Hf2TiIrO8 in C2/m, (001) in-plane biaxial strain of -3% by HSE06 -> magnetic moment 0.08 Bohr magnetons per atom
L12 ScIr3 in Pm-3m, at 2 GPa by LDA -> average DOS within approximately ±0.2 eV of the Fermi level 0.980 states/eV per atom, Fermi velocity averaged over the Fermi surface 4.211 10⁵ m/s, G_Hill 138.9 GPa, Hill Young's modulus EH 360.8 GPa, C11 405.8 GPa, C12 244.4 GPa
Cd2MnO3 in P-3m1 by r2SCAN -> average DOS within approximately ±0.2 eV of the Fermi level 0.192 states/eV per atom, spin polarization near the Fermi level 94.33 %, maximum atom-resolved spin moment 4.494 μB
Hg2Be4Se3Te3 in P3m1 by PBEsol -> V/N 23.2 Å^3/atom
RaCrS2 in P4/nmm, (001) in-plane biaxial strain of +3% by r2SCAN -> average DOS within approximately ±0.2 eV of the Fermi level 0.226 states/eV per atom, spin polarization near the Fermi level 100 %, maximum atom-resolved spin moment 3.545 μB, orbital moment m_orb of the most strongly magnetic element -0.022 μB, elastic strain energy 20.10 meV per atom, half-trace of the in-plane stress tensor (compression negative) 3.918 GPa
VNbO5 in P4/nmm, +1.5% uniaxial strain along [100], other dimensions held by r2SCAN+D3(BJ) -> hole effective mass mh* harmonically averaged over directions 2.304 m₀, elastic strain energy 1.570 meV per atom, stress along the uniaxial loading direction (positive for tension) 3.048 GPa
C14H16Cl2N2O6 in P-1, -1.2% biaxial strain in the (100) plane by rVV10 -> V/N 9.4 Å^3/atom; vs experiment: unstrained C14H16Cl2N2O6 (P-1): volume 9.91 Å³/atom (180 K, diffraction)
Pd7Cu in I4/mmm, keeping the Ag7Cu lattice by optB88-vdW -> theoretical band gap 0.00 eV
BiNbO4 in Cmc21, -2% uniaxial strain along [010] by PBEsol -> hole effective mass mh* harmonically averaged over directions 1.470 m₀, elastic strain energy 2.183 meV per atom, stress along the uniaxial loading direction (positive for tension) -2.228 GPa
Zr4O2SbS in P-6m2, +0.75% shear strain between [0001] and [1-100] by HSE06 -> theoretical band gap 0.00 eV
HgInGa4Se8 in P-42m, (001) in-plane biaxial strain of +1% by WC -> average DOS within approximately ±0.4 eV of the Fermi level 0.246 states/eV per atom
BaSr3O3 in Imm2 by r2SCAN (remark: doubtful) -> electron effective mass 0.34 m₀
Ti6P3Se4S2 in C2/m by rev-vdW-DF2 -> V/N 18.4 Å^3/atom
Sr2GeO4 in P21/c by mBJ -> theoretical minimum direct band gap 5.944 eV
UCu2Ge2 in I4/mmm by PBEsol -> unit cell dimension a 3.972 Å, cell length c 10.28 Å, D_calc 10.45 g/cm3, mean distance to the closest neighbouring atom 2.531 Å; vs experiment: a = 4.058, c = 10.207 Å (ThCr2Si2 type)
ZrIr2Au in P4/mmm, +1% [001] uniaxial strain by PBEsol -> theoretical band gap 0.00 eV
Cd4Te2SSe in Cm by r2SCAN -> theoretical band gap 0.90 eV
WPt6Sn in P4/mmm by r2SCAN -> V/N 15.9 Å^3/atom
TiAg4Cu5 in P3m1, keeping the CoAg4Cu5 lattice by PBEsol -> mean distance to the closest neighbouring atom 2.594 Å, mean Ti-site bond distance (CN = 12) 2.724 Å
T1-Mo5Si3, P = 4 GPa by PET-OMat-S (machine-learned potential) -> V/N 14.2 Å^3/atom; vs experiment: Mo5Si3 (I4/mcm) at ambient pressure: volume 14.17 Å³/atom (diffraction)
ZnZrF6 in R-3m, keeping the CdZrF6 lattice by PBEsol -> G_Hill 15.38 GPa, Hill Young's modulus EH 40.63 GPa, Hill-averaged Poisson ratio 0.320, polycrystalline P-wave velocity 4.391 km/s, polycrystalline transverse sound velocity 2.257 km/s
ScTa2Ga4 in I4/mmm, -1.5% biaxial strain in the (001) plane by r2SCAN -> average DOS within approximately ±0.2 eV of the Fermi level 0.346 states/eV per atom, elastic strain energy 7.281 meV per atom, half-trace of the in-plane stress tensor (compression negative) -4.654 GPa
TaCu2 in Immm, keeping the VCu2 lattice by HSE06 -> theoretical band gap 0.00 eV
Fe5Pd in P-3m1 by r2SCAN -> magnetic moment 2.40 Bohr magnetons per atom